## TiCo (P4/nmm)
DFT-PBE results
remark: doubtful: it includes the strain energy of another functional's geometry
energy of formation: -0.16 eV/atom
expt.: TiCo (Pm-3m): formation enthalpy -82.6 kJ/mol (298 K, direct synthesis calorimetry)

## CuSe (P4/nmm), +2.4% equibiaxial strain in (001), other strain components zero
PBE+D3 results
density of states within about 0.2 eV of the Fermi level: 0.760 states/eV per atom
energy relative to the unstrained cell: 6.780 meV/atom
mean in-plane stress, positive in tension: 2.270 GPa

## CdAs₂O₆ (P-31m), +3% isotropic strain within the (0001) plane
DFT-PBEsol results
lowest optical phonon at the zone centre (negative if imaginary): 120.7 cm⁻¹
mean electronic relative permittivity: 4.501
long-wavelength refractive index (mean over directions): 2.122

## KCuH₃ (I4/mcm), -1.2% axial strain in the [110] direction
DFT-PBEsol results
remark: doubtful: the cells may differ in a second way, such as a distortion that only some of them made, so their differences needn't come from the stated change
mean distance to the nearest neighbour: 1.820 Å